Simulation summary

At the GGA-PBEsol level, L12 Mg3Sn shows a bulk modulus of 46 GPa.
According to PET-MAD-S 1.6 (machine-learned potential), Sn5Ge2Si5 in Pmm2, #25 has a bulk modulus of 60 GPa.
Measurements on HfGeO4 (I41/a) find a bulk modulus of 242 GPa. At the r²SCAN level, HfGeO4 in I41md, #109 shows a bulk modulus of 225 GPa.
According to rSCAN, B2 HfRu has a bulk modulus of 212 GPa.
At the PET-MAD-S 1.6 (machine-learned potential) level, InBPAs in Pmm2, #25 shows a bulk modulus of 90 GPa.
At the MACE-MPA-0 (machine-learned potential) level, CuSnO3 in C2/m, #12 shows a bulk modulus of 86 GPa.
At the MACE-MPA-0 (machine-learned potential) level, MgPdF4 in Cmmm shows a bulk modulus of 91 GPa.
According to MACE-MPA-0+D3(BJ) (machine-learned potential), ScBi2AlO6 in P-6m2, #187 has a bulk modulus of 139 GPa.
According to GFN1-xTB (tight binding), InGaAlP3 in C222 has a bulk modulus of 72 GPa.
Experiment gives Ge (diamond structure, Fd-3m) a bulk modulus of 77 GPa (single crystal). According to GGA-PBEsol, hexagonal-diamond Ge in P63/mmc, #194 has a bulk modulus of 67 GPa.
According to GGA-PBE, ordered Sn0.5Ge0.5 in P3m1, #156 has a bulk modulus of 45 GPa.
At the GGA-PBE level, Na2MgCd in P63/mmc shows a bulk modulus of 20 GPa.
According to MACE-MPA-0 (machine-learned potential), AlLuTa2O8 in P2, #3 has a bulk modulus of 182 GPa.
In experiments on PbS (Fm-3m), the bulk modulus is 62.8 GPa (rocksalt (B1)). At the LDA level, galena (PbS) shows a bulk modulus of 67 GPa.
When Cu (Fm-3m) is measured, the bulk modulus is 137.3 GPa (fcc, 300 K, resonant ultrasound spectroscopy). According to SCAN, fcc Cu has a bulk modulus of 169 GPa.
According to LDA, NaTaSO2 in P4/mmm, #123 has a bulk modulus of 161 GPa.